Simulation summary

| Crystal | Space group | System | Theory | Remark | Result | expt. |
|---|---|---|---|---|---|---|
| rock-salt InN | - | - | r²SCAN+SOC | - | volume 13 Å^3/atom | InN (P63mc): volume = 15.39 Å³/atom (diffraction) |
| tetragonal Tl$_2$FeF$_4$ | P4$_1$22, #91 | - | PBE+U | - | net magnetic moment μ 0.0 μ_B/atom | - |
| CoV3O7 | R-3 | - | PBE+U | - | unit-cell parameter a 7.825 angstrom; cell length c 14.83 angstrom | - |
| CdSiSeTe2 | - | sheet | PBE | doubtful | electronic DOS in a window of about ±0.2 eV centered on the Fermi energy 0.370 states/eV per atom | - |
| trigonal BeCl$_2$ | P$\bar{3}$m1, #164 | +0.8% strain applied along the [1$\bar{1}$00] axis | PBE+D3(BJ) | - | strain energy 0.287 meV atom⁻¹; longitudinal stress in uniaxial tension (+) or compression (−) 0.651 GPa | - |
| monoclinic ordered Sn$_{0.5}$Ge$_{1.5}$SiN$_4$ | Pm, #6 | -0.8% strain applied along the [010] axis | PBEsol | - | m$_e$* 0.31 mₑ | - |
| 18H-SiC | P3m1, #156 | -1% isotropic strain within the (11$\bar{2}$0) plane | Tersoff (force field) | - | volume 10 Å^3/atom | unstrained SiC (R3m): volume = 10.35 Å³/atom (diffraction) |
| orthorhombic Ag$_3$AuCu$_2$Sn$_2$ | Amm2, #38 | under an applied pressure of 5 GPa | LAK | - | volume 18 Å^3/atom | - |
| Hf2TiNb2N5 | R3m | - | PET-OMat-S (machine-learned potential) | - | G$_{VRH}$ 120.5 GPa; isotropic Young's modulus in the Voigt–Reuss–Hill (VRH) scheme 313.5 GPa; single-crystal elastic constant C11 405.2 GPa; single-crystal elastic constant C12 166.2 GPa; single-crystal elastic constant C13 210.8 GPa; single-crystal elastic constant C33 370.7 GPa | - |
| CuGaBS4 | I-4 | - | PBEsol+D3 | - | electronic DOS in a window of about ±0.2 eV centered on the Fermi energy 0.493 states/eV per atom | - |
| cubic Ba$_3$WSe$_6$ | Fm$\bar{3}$m, #225 | - | PBE | doubtful | electronic DOS in a window of about ±0.2 eV centered on the Fermi energy 0.435 states/eV per atom | - |
| hcp Re | P6$_3$/mmc, #194 | under an applied pressure of 15 GPa | r2SCAN | - | volume 14 Å^3/atom | Re (P63/mmc) at ambient pressure: volume = 14.71 Å³/atom (diffraction) |
| trigonal ordered Ge$_{0.75}$Si$_{0.25}$ | P3m1, #156 | +1.2% strain applied along the [11$\bar{2}$0] axis | Tersoff (force field) | - | strain energy 1.423 meV atom⁻¹; longitudinal stress in uniaxial tension (+) or compression (−) 1.727 GPa | - |
| CsCl-type CsI | Pm-3m | - | PBE | - | crystallographic density D$_x$ 4.255 g/cc; nearest-neighbor distance averaged over all atoms 4.038 angstrom; unit-cell parameter a 4.663 angstrom; average of the 8 shortest interatomic distances from the Cs site 4.038 angstrom | density = 4.51 g/cm³ (298 K, unactivated), a = 4.571 Å (CsCl type) |
| ScAl2N3 | P63mc | +2.25% shear strain between [1-100] and [11-20] | PBEsol | without LO-TO splitting | highest-frequency Γ mode without LO–TO splitting 809 cm-1 | - |
| TiSiC2 | Cm | - | r2SCAN | doubtful | m$_e$* 4.81 mₑ | - |